Simulation summary

[HSE] BiBaKCl6 (Pc, no. 7): calculated electronic band gap = 4.74 eV
[r²SCAN] ZnNi2LaSi (I4mm, no. 107): net magnetization = 0.00 Bohr magnetons per atom
[r²SCAN] CoBeB (P3212): formation enthalpy = -0.13 eV/atom
[r²SCAN] NiMn3C (Pm-3m, no. 221): net magnetization = 0.00 Bohr magnetons per atom
[r²SCAN] LiCsTe (Cmce, no. 64): formation enthalpy = -1.24 eV/atom
[r2SCAN+rVV10] YCsFr2Br6 (Fm-3m, no. 225): net magnetization = 0.00 Bohr magnetons per atom
[r²SCAN] Y5S7 (C2/m, no. 12): density = 4.04 g/cm3, signed distance to the hull of all other phases (positive above) = 0 meV per atom, cohesive energy of the solid = 5.84 eV/atom, total DOS at the Fermi energy = 0.12 per eV per atom; vs expt.: density 4.18 g/cm³ (X-ray)
[GGA-PBE] MoCrK2O2F4 (C2/m, no. 12): average volume per atom = 14.9 Å^3/atom
[r²SCAN] CaLa2TaSb5 (Cmcm): net magnetization = 0.00 Bohr magnetons per atom
[r²SCAN] NbRbO3 (I4/m, no. 87): calculated smallest valence-to-conduction band separation at the same k-point = 5.01 eV
[r2SCAN+U] MnCsCl3 (P63/mmc, no. 194): density = 3.35 g/cm3, signed distance to the hull of all other phases (positive above) = -26 meV per atom; vs expt.: MnCsCl3 (MnCsCl3 I (rhombohedral, 9-layer), R-3m): density 3.48 g/cm³ (immersion)
[r²SCAN] ZrHf2UN4 (P-6m2, no. 187): average volume per atom = 12.5 Å^3/atom
[PBEsol+DMFT at 600 K, paramagnetic] cubic LaTiO3 (Pm-3m), double counting: following, kelvin: 600: DMFT bandgap E_g in the PM phase = 0.0 eV, mass enhancement m*/m from DFT+DMFT = 1.4, Sommerfeld parameter γ per f.u. in dynamical mean-field theory (DMFT) = 7.5 mJ/(mol K²), largest persistent on-site moment along one axis in the paramagnetic DMFT solution = 0.2 Bohr magnetons, maximum instantaneous local moment along a single axis (DMFT) = 1.31 Bohr magnetons; vs expt.: LaTiO3 (phase not stated): band gap 0.2 eV (antiferromagnetic insulating state, below 125 K)
[r²SCAN] NaAgF4 (I4/mcm): calculated smallest valence-to-conduction band separation at the same k-point = 1.88 eV
[r²SCAN] Fe2W3SiC3 (Amm2, no. 38): maximum magnetic moment on an individual atom = 2.06 Bohr magnetons, magnetic polarization J = 0.00 T, Fermi-level spin polarization magnitude = 0.0 %, ferromagnetic stabilization energy relative to the lowest competing magnetic order = -95 meV per magnetic atom
[GGA-PBE] GdSn3 (Pm-3m): maximum magnetic moment on an individual atom = 6.93 Bohr magnetons, magnetic polarization J = 0.00 T, Fermi-level spin polarization magnitude = 0.0 %, ferromagnetic stabilization energy relative to the lowest competing magnetic order = -13 meV per magnetic atom
[r²SCAN] Tl2CuTm5 (I4/mcm, no. 140): density = 10.68 g/cm3, signed distance to the hull of all other phases (positive above) = 41 meV per atom, total DOS at the Fermi energy = 0.85 per eV per atom
[r²SCAN] ZnAgMn6C2 (Fm-3m, no. 225): net magnetization = 2.04 Bohr magnetons per atom
[r²SCAN] FeCuO2 (Pna21, no. 33): calculated electronic band gap = 0.79 eV; vs expt.: FeCuO2 (R-3m): band gap 1.15 eV (optical)
[r²SCAN] MoVB2 (Amm2, no. 38): net magnetization = 0.00 Bohr magnetons per atom
[r²SCAN] Ni2Gd (Fd-3m, no. 227): formation enthalpy = -0.33 eV/atom
[r2SCAN+U+rVV10] RuMnBr5 (C2, no. 5): net magnetization = 0.00 Bohr magnetons per atom
[r2SCAN+U] V2O5 (I41, no. 80), non-spin-polarized: formation enthalpy = -2.23 eV/atom; vs expt.: V2O5 (Pmmn): formation enthalpy -1600 kJ/mol, or -2.3 eV/atom (298 K)
[HSE] VYb2O4 (P42/ncm, no. 138): maximum magnetic moment on an individual atom = 1.48 Bohr magnetons, magnetic polarization J = 0.14 T